Simulation summary

rhombohedral RbBrCl2 [R-3m] | HSE06 (remark: without LO-TO splitting) | maximum zone-center phonon frequency (no LO-TO splitting) 282 cm⁻¹
monoclinic Ca3SrGe4 [Cm] | PBEsol (remark: without LO-TO splitting) | maximum zone-center phonon frequency (no LO-TO splitting) 214 cm⁻¹
tetragonal InSc2YN [P4/mmm], -0.75% [110] uniaxial strain | LDA (remark: without LO-TO splitting) | maximum zone-center phonon frequency (no LO-TO splitting) 498 cm⁻¹
ilmenite NiTiO3 [R-3], +4.5% uniaxial strain along [1-100], other dimensions held | PET-OMat-S (machine-learned potential) (remark: not the ground state; without LO-TO splitting) | maximum zone-center phonon frequency (no LO-TO splitting) 653 cm⁻¹; vs measured: unstrained NiTiO3 (R-3): highest zone-centre phonon = 705 cm⁻¹ (powder, Raman spectroscopy)
hexagonal Hf2S [P6_3/mmc], uniaxial [11-20] strain of +2.4%, laterally clamped | r2SCAN (remark: without LO-TO splitting) | maximum zone-center phonon frequency (no LO-TO splitting) 305 cm⁻¹
triclinic Ag2AcBSe3S [P1] | PET-OMat-S (machine-learned potential) (remark: without LO-TO splitting) | maximum zone-center phonon frequency (no LO-TO splitting) 633 cm⁻¹
cubic Cu4YIn [F-43m] | MACE-MPA-0 (machine-learned potential) (remark: without LO-TO splitting) | maximum zone-center phonon frequency (no LO-TO splitting) 234 cm⁻¹
Ga5AlN2Sb4 [P3m1] | PBEsol (remark: without LO-TO splitting) | maximum zone-center phonon frequency (no LO-TO splitting) 600 cm⁻¹
tetragonal InGeGaTe3 [I4mm], ε_biax = -1% in the (100) plane | r2SCAN (remark: without LO-TO splitting) | maximum zone-center phonon frequency (no LO-TO splitting) 156 cm⁻¹
cubic ZnAuRuV [F-43m] | HSE06 (remark: without LO-TO splitting) | maximum zone-center phonon frequency (no LO-TO splitting) 219 cm⁻¹
monoclinic Ge5Si3 [Cm], ε_biax = +1% in the (010) plane | PET-OMat-S (machine-learned potential) (remark: without LO-TO splitting) | maximum zone-center phonon frequency (no LO-TO splitting) 387 cm⁻¹
ZnBiI [Cmcm] | BEEF-vdW (remark: without LO-TO splitting) | maximum zone-center phonon frequency (no LO-TO splitting) 174 cm⁻¹
tetragonal HgPd3 [I4/mmm] | PET-OMAD-S (machine-learned potential) (remark: without LO-TO splitting) | maximum zone-center phonon frequency (no LO-TO splitting) 196 cm⁻¹
tetragonal Ni2TaMg [P4/mmm] | PBEsol (remark: without LO-TO splitting) | maximum zone-center phonon frequency (no LO-TO splitting) 274 cm⁻¹
RuSe2 [P42/mnm] | PBEsol (remark: without LO-TO splitting) | maximum zone-center phonon frequency (no LO-TO splitting) 290 cm⁻¹
hexagonal ZnAgIn [P-6m2] | PET-MAD-S 1.6 (machine-learned potential) (remark: without LO-TO splitting) | maximum zone-center phonon frequency (no LO-TO splitting) 165 cm⁻¹
Ge2S2SeTe [P3m1] | r2SCAN+rVV10 (remark: without LO-TO splitting) | maximum zone-center phonon frequency (no LO-TO splitting) 369 cm⁻¹
tetragonal RhPdTi2La [I4mm] | r2SCAN (remark: without LO-TO splitting) | maximum zone-center phonon frequency (no LO-TO splitting) 264 cm⁻¹
monoclinic AlSCl [P2_1/m] | LDA (remark: without LO-TO splitting) | maximum zone-center phonon frequency (no LO-TO splitting) 582 cm⁻¹
Sn4BN3 [Pm-3m] | PBEsol (remark: without LO-TO splitting) | maximum zone-center phonon frequency (no LO-TO splitting) 515 cm⁻¹
tetragonal NbTiPb2O6 [P4/mmm], ε_biax = +1% in the (001) plane | r2SCAN (remark: without LO-TO splitting) | maximum zone-center phonon frequency (no LO-TO splitting) 636 cm⁻¹
trigonal Mg2SiO4 [P-3m1], ε_biax = +0.5% in the (0001) plane | r2SCAN (remark: without LO-TO splitting) | maximum zone-center phonon frequency (no LO-TO splitting) 984 cm⁻¹; vs measured: unstrained Mg2SiO4 (spinel, Fd-3m): highest zone-centre phonon = 837 cm⁻¹ (powder, micro-Raman)
Rh3Ag2Sb [P-3m1] | r2SCAN (remark: without LO-TO splitting) | maximum zone-center phonon frequency (no LO-TO splitting) 210 cm⁻¹
orthorhombic Al2Ga3As5 [Imm2] | r2SCAN (remark: without LO-TO splitting) | maximum zone-center phonon frequency (no LO-TO splitting) 368 cm⁻¹
monoclinic Sn2MoHfS8 [C2/m] | r2SCAN (remark: without LO-TO splitting) | maximum zone-center phonon frequency (no LO-TO splitting) 340 cm⁻¹
GeSi2 [P-3m1], -1.5% biaxial strain in the (0001) plane | PBEsol (remark: without LO-TO splitting) | maximum zone-center phonon frequency (no LO-TO splitting) 503 cm⁻¹
tetragonal AuZnSr4 [P4/mmm] | PBEsol (remark: without LO-TO splitting) | maximum zone-center phonon frequency (no LO-TO splitting) 123 cm⁻¹
Zn4SeS2Te [Cm] | PBEsol (remark: without LO-TO splitting) | maximum zone-center phonon frequency (no LO-TO splitting) 301 cm⁻¹
rhombohedral HgRb4P2 [R-3m] | r2SCAN (remark: without LO-TO splitting) | maximum zone-center phonon frequency (no LO-TO splitting) 324 cm⁻¹
MgCdZn2S4 [Cm], +2.4% biaxial strain in the (001) plane, other dimensions held | r2SCAN (remark: without LO-TO splitting) | maximum zone-center phonon frequency (no LO-TO splitting) 326 cm⁻¹
triclinic Ga2CdZn3P2N8 [P1] | PBEsol (remark: without LO-TO splitting) | maximum zone-center phonon frequency (no LO-TO splitting) 930 cm⁻¹
trigonal Hf4Se3S5 [P3m1] | rVV10 (remark: without LO-TO splitting) | maximum zone-center phonon frequency (no LO-TO splitting) 305 cm⁻¹